Computed values

As measured, BN (cubic, F-43m) at ambient pressure has an electronic permittivity of 4.5 (300 K) and a refractive index of 2.12. As measured, BN (hexagonal layered (hBN), P63/mmc) at ambient pressure has a size of the birefringence of 0.9 (single crystal, at 250 nm, optically negative, imaging spectroscopic ellipsometry). r2SCAN+D3(BJ) gives c-boron nitride (under an applied pressure of 3 GPa) an orientationally averaged electronic relative permittivity εr,∞ of 4.440, a long-wavelength refractive index n∞ averaged over polarisation directions of 2.107 and a ne − no of 0.000.
Experimentally, unstrained AlN (P63mc) has a refractive index of 2.15 (infrared). Experimentally, unstrained AlN (zinc blende, F-43m) has an electronic permittivity of 4.2. PBEsol gives aluminum nitride (AlN) (space group F-43m) (under uniaxial strain of -2% in the [001] direction) an orientationally averaged electronic relative permittivity εr,∞ of 4.631, a long-wavelength refractive index n∞ averaged over polarisation directions of 2.152 and a ne − no of 0.006.
PBE gives Ti2Si3C5 (space group R3m) (remark: doubtful) an orientationally averaged electronic relative permittivity εr,∞ of 12.63 and a long-wavelength refractive index n∞ averaged over polarisation directions of 3.555.
PBE+D3(BJ) gives ordered In0.5Ga0.5S (space group P-3m1) (+1.5% equibiaxial strain in (0001)) (remark: doubtful) an orientationally averaged electronic relative permittivity εr,∞ of 6.956 and a long-wavelength refractive index n∞ averaged over polarisation directions of 2.637.
As measured, LiH (Fm-3m) has an electronic permittivity of 3.6 (table mostly at 300 K) and a refractive index of 1.9 (prism indices at 436-589 nm extrapolated to infinite wavelength). PBEsol gives rock-salt lithium hydride an orientationally averaged electronic relative permittivity εr,∞ of 4.716, a long-wavelength refractive index n∞ averaged over polarisation directions of 2.172 and a ne − no of 0.000.
PBEsol predicts that In2Al3P5 (space group Imm2) (+2% biaxial strain in the (100) plane, other dimensions held) (remark: doubtful) has an orientationally averaged electronic relative permittivity εr,∞ of 9.484.
r2SCAN predicts that BC2N (space group P2221) (ε_biax = -2.4% in the (010) plane, all other strains zero) has an orientationally averaged electronic relative permittivity εr,∞ of 5.415.
Experiment gives unstrained CaF2 (fluorite, Fm-3m) an electronic permittivity of 2.05 (300 K, FT-IR reflectivity and transmittance with Lorentz fit). PBE+D2 gives calcium fluoride (CaF2) (space group Fm-3m) (under uniaxial strain of +3% in the [001] direction, other dimensions fixed) an orientationally averaged electronic relative permittivity εr,∞ of 2.266.
When ZnO (P63mc) is measured, the electronic permittivity is 3.76. When ZnO (zincite, P63mc) is measured, the refractive index is 2. PBE gives zinc(II) oxide (ZnO) (space group F-43m) (remark: doubtful) an orientationally averaged electronic relative permittivity εr,∞ of 6.100 and a long-wavelength refractive index n∞ averaged over polarisation directions of 2.470.
In the lab, unstrained CdS (P63mc) shows an electronic permittivity of 5.3 and a refractive index of 2.5 (visible spectrum). PBE gives cadmium(II) sulfide (CdS) (space group F-43m) (in the CdSe lattice) (remark: doubtful) an orientationally averaged electronic relative permittivity εr,∞ of 6.908 and a long-wavelength refractive index n∞ averaged over polarisation directions of 2.628.
PBE predicts that ZrSi5C6 (space group P3m1) (remark: doubtful) has an orientationally averaged electronic relative permittivity εr,∞ of 9.957 and a long-wavelength refractive index n∞ averaged over polarisation directions of 3.155.
PBE gives Na3SI (space group Pm-3m) (started as Pm-3m) an orientationally averaged electronic relative permittivity εr,∞ of 3.409, a long-wavelength refractive index n∞ averaged over polarisation directions of 1.847 and a ne − no of 0.000.
PBEsol gives ordered Ga0.5Al0.5P0.75As0.25 (space group Pm) (+2.4% equibiaxial strain in (100)) (remark: doubtful) an orientationally averaged electronic relative permittivity εr,∞ of 10.39 and a long-wavelength refractive index n∞ averaged over polarisation directions of 3.223.
When ZnS (F-43m) is measured, the electronic permittivity is 5.07 (zincblende) and the refractive index is 2.37 (zincblende, average index). When ZnS (wurtzite, P63mc) is measured, the size of the birefringence is 0.004 (single crystal, at 1400 nm). PBE+D2 gives zinc-blende ZnS an orientationally averaged electronic relative permittivity εr,∞ of 5.968, a long-wavelength refractive index n∞ averaged over polarisation directions of 2.443 and a ne − no of 0.000.
As measured, ZnSe (F-43m) has an electronic permittivity of 6.2 and a refractive index of 2.6 (cubic, single crystal, at 633 nm). LDA predicts that zinc-blende ZnSe (remark: doubtful) has an orientationally averaged electronic relative permittivity εr,∞ of 7.525 and a long-wavelength refractive index n∞ averaged over polarisation directions of 2.743.
LDA gives ordered Mg0.5Zn0.5O (space group P3m1) (under an applied pressure of 5 GPa) an orientationally averaged electronic relative permittivity εr,∞ of 3.746 and a long-wavelength refractive index n∞ averaged over polarisation directions of 1.935.
Experiment gives unstrained BaZrO3 (Pm-3m) an electronic permittivity of 4. PBEsol gives cubic BaZrO3 (space group Pm-3m) (+2.4% uniaxial strain along [111]) an orientationally averaged electronic relative permittivity εr,∞ of 4.943.
In experiments on unstrained Se (gray (trigonal), P3121), the electronic permittivity is 11.6 (along c, high frequency). In experiments on unstrained Se (trigonal, P3121), the refractive index is 2.79 (single crystal, at 1060 nm, in the basal plane, 296 K). PBE+D3(BJ) predicts that trigonal selenium (ε_biax = +2% in the (0001) plane, all other strains zero) (remark: doubtful) has an orientationally averaged electronic relative permittivity εr,∞ of 18.36 and a long-wavelength refractive index n∞ averaged over polarisation directions of 4.285.
PBEsol predicts that ordered Cd0.75Mg0.25S0.5Se0.5 (space group Cmm2) (remark: doubtful) has an orientationally averaged electronic relative permittivity εr,∞ of 6.235 and a long-wavelength refractive index n∞ averaged over polarisation directions of 2.497.
As measured, unstrained Ta2O5 (phase not stated) has an electronic permittivity of 4.84 (refractive index squared) and a refractive index of 2.24 (single crystal, at 514.5 nm). PBE predicts that Ta2O5 (space group Cmmm) (+1% uniaxial strain along [010]) has an orientationally averaged electronic relative permittivity εr,∞ of 5.446 and a long-wavelength refractive index n∞ averaged over polarisation directions of 2.334.
When SrTiO3 (Pm-3m) is measured, the electronic permittivity is 6.2 (square of refractive index) and the refractive index is 2.409 (single crystal, at 589 nm, Verneuil boule). r2SCAN predicts that SrTiO3 (space group P4mm) has an orientationally averaged electronic relative permittivity εr,∞ of 5.526 and a long-wavelength refractive index n∞ averaged over polarisation directions of 2.351.
PBE gives ordered Sc0.25Al0.25In0.5N (space group P2/m) (remark: doubtful) an orientationally averaged electronic relative permittivity εr,∞ of 8.895.
LDA predicts that CuSbCl4 (space group P2/m) (remark: doubtful) has an orientationally averaged electronic relative permittivity εr,∞ of 8.778 and a long-wavelength refractive index n∞ averaged over polarisation directions of 2.963.
As measured, AlAs (F-43m) has an electronic permittivity of 8.16 (300 K). PBE+D3(BJ) gives zinc-blende AlAs (space group F-43m) an orientationally averaged electronic relative permittivity εr,∞ of 9.324.